DFT results

With HISS, we obtain for Ti2Ni (I4/mmm) a calculated band gap of 0.00 eV. Calculations on the cesium chloride CsCl2 (I4/mmm, tetragonal) with optB88-vdW yield a calculated band gap of 1.98 eV. Calculations on L12 MnNi3 (Pm-3m) (+1% uniaxial strain along [001]) with HISS yield a calculated band gap of 0.00 eV. As measured, unstrained MnNi3 (ordered fcc, Pm-3m) has a band gap of 0 eV (metallic, no gap). With HSE06, we obtain for CaPdAg4 intermetallic (F-43m, cubic) (biaxial ε∥ = +0.5%, (111) plane) a calculated band gap of 0.00 eV. Calculations on 3R delafossite YCuO2 (shear strain of +1.5% between the [11-20] and [1-100] directions) with HSEsol yield a calculated band gap of 3.86 eV. In the lab, unstrained YCuO2 (phase not stated) shows an optical gap of 3.5 eV. With HSE06, we obtain for Sr4H3F5 (P-43m, cubic) a calculated band gap of 6.07 eV. Calculations on Hf4Cr (I4/m) with HSE06 yield a calculated band gap of 0.00 eV. With HSE06, we obtain for the gallium aluminum nitride GaAl3N4 (C2/m, monoclinic) (biaxial ε∥ = -2%, (001) plane) a calculated band gap of 4.60 eV. Measurements on Al0.75Ga0.25N (alloy, wurtzite, P63mc) find a band gap of 5.25 eV (film, 300 K, deep-UV photoluminescence).